How well do first-principles methods describe HoZn (Pm-3m)?

Volume: calculated: r²SCAN 21.93 Å³/atom | measured: 22.33 Å³/atom (diffraction)